Computed values

DFT-PBE run on BaCaZr2O6 [P4/mmm, No. 123] finished: density ρ = 5.173 g cm⁻³, average nearest-neighbor distance = 2.250 Å, unit-cell edge length a = 4.183 Å, cell length c = 8.362 Å, minimum distance from Zr to any other atom = 2.046 Å
DFT-PBEsol run on PbB2SiO6 [R-3] finished: density ρ = 5.652 g cm⁻³, average nearest-neighbor distance = 1.538 Å, unit-cell edge length a = 4.705 Å, cell length c = 16.22 Å, average distance from the Si site to its 6 nearest neighbors = 1.789 Å
DFT-PBE run on zinc-blende boron nitride, -1% biaxial strain in the (001) plane finished: density ρ = 3.518 g cm⁻³, average nearest-neighbor distance = 1.561 Å, d_min(N–first shell) = 1.561 Å, longest N–neighbour distance in the first coordination sphere = 1.561 Å, perpendicular strain ε⊥ along the (001) normal = 0.428 %; vs measured: unstrained BN (c-BN, F-43m): density 3.487 g/cm³ (298 K)
DFT-PBEsol run on ZrSi [Cmcm] finished: density ρ = 4.934 g cm⁻³, average nearest-neighbor distance = 2.727 Å, unit-cell edge length a = 3.691 Å, b = 6.386 Å, cell length c = 6.814 Å, average distance from the Zr site to its 10 nearest neighbors = 3.055 Å; vs measured: a = 3.752, b = 9.9, c = 3.749 Å (powder, Debye-Scherrer X-ray diffraction, on the paper's own axes); ZrSi (B27, Pnma): density 5.69 g/cm³ (calculated from X-ray cell)